Formula, Symmetry, System, Method, Calculated Eg [eV], measured
gallium telluride (Ga₂Te₅), I4/m, +2.4% [001] uniaxial strain, DD-r2SCANH+SOC, 1.54, "Ga2Te5 (I4/m): smallest direct gap 1.36 eV (film, optical absorption corrected for scattering)"